We ran r²SCAN+rVV10 on orthorhombic AsPSn (space group Pbam) and found that its average volume per atom is 25 A^3/atom. When rhombohedral LaN (lanthanum mononitride) (space group R3m) is calculated with optB86b-vdW, the average volume per atom is 18 A^3/atom. In the lab, LaN (Fm-3m) shows a volume of 18.30 Å³/atom (diffraction). We ran r2SCAN meta-GGA on orthorhombic B4ErW (space group Pbam) and found that its average volume per atom is 10 A^3/atom. When SnGeTeS (space group R3m) is calculated with r²SCAN+rVV10, the average volume per atom is 26 A^3/atom. When Sc3TiPt4 (space group Im-3m) is calculated with DFT (PBEsol), the average volume per atom is 17 A^3/atom. When rhombohedral Pb2ScSbO6 (lead scandium antimonate) (space group R3) is calculated with r2SCAN meta-GGA, the average volume per atom is 13 A^3/atom. We ran r²SCAN+rVV10 on MgCN2 (space group I-42d) and found that its average volume per atom is 8 A^3/atom. We ran r²SCAN+rVV10 on monoclinic B2F7NO2 (space group C2/c) and found that its average volume per atom is 12 A^3/atom. We ran r²SCAN+rVV10 on hexagonal CN4Si2 (space group P63/m) and found that its average volume per atom is 11 A^3/atom. When tetragonal HfO4Ra2 (space group I4/mmm) is calculated with r2SCAN meta-GGA, the average volume per atom is 18 A^3/atom. We ran r²SCAN+rVV10 on orthorhombic Br7Rb3Tl4 (space group Cmmm) and found that its average volume per atom is 32 A^3/atom. When orthorhombic C2Mg3N10Zr9 (space group Cmmm) is calculated with r2SCAN meta-GGA, the average volume per atom is 12 A^3/atom. We ran r²SCAN+rVV10 on monoclinic Hg2SO4 (dimercury sulfate) (space group P2/c) and found that its average volume per atom is 16 A^3/atom. Experimentally, Hg2SO4 (P2/c) has a volume of 16.61 Å³/atom (diffraction). When orthorhombic BeMg4O25Si10 (space group Cmme) is calculated with DFT-LDA, the average volume per atom is 14 A^3/atom. We ran r²SCAN+rVV10 on tetragonal AgAlCd2Se4 (space group I-42m) and found that its average volume per atom is 26 A^3/atom. When Mg2CdTe3 (space group P42/mmc) is calculated with HSE06 hybrid DFT, the average volume per atom is 43 A^3/atom.